DFT results

r²SCAN predicts that KSnO(AsO4) in Pna21 has an average volume per atom of 15.6 Å^3/atom. HSE06 gives RbLiO in Pnma, #62 an average volume per atom of 17.0 Å^3/atom. When RbLiO (Pnma) is measured, the volume is 17.11 Å³/atom (diffraction). r²SCAN predicts that Lu2MnHf2N5 in C2/m, #12 has an average volume per atom of 12.1 Å^3/atom. r²SCAN gives ScZr4N in C2/c an average volume per atom of 20.1 Å^3/atom. r²SCAN predicts that LuScO3 (lutetium scandate) in Pnma, #62 has an average volume per atom of 11.9 Å^3/atom. r2SCAN+rVV10 gives Li3GaAl2As2Te2Br2 in P-4m2, #115 an average volume per atom of 25.3 Å^3/atom. r2SCAN+U+rVV10 predicts that K2WMo2O10 in P212121 has an average volume per atom of 14.5 Å^3/atom. r²SCAN predicts that NaSr4SiS4 in Ccce, #68 has an average volume per atom of 26.9 Å^3/atom. r2SCAN+rVV10 predicts that GdAg16Hg7GaGe7Te16Se16 in P2, #3 has an average volume per atom of 28.5 Å^3/atom. r²SCAN predicts that ScZr2V3N3 in Pmm2, #25 has an average volume per atom of 12.8 Å^3/atom. r²SCAN predicts that Co3AlSi3 in Ia-3d, #230 has an average volume per atom of 11.4 Å^3/atom. r²SCAN gives Ti4Ta3Hg2B12 in R-3m, #166 an average volume per atom of 10.3 Å^3/atom.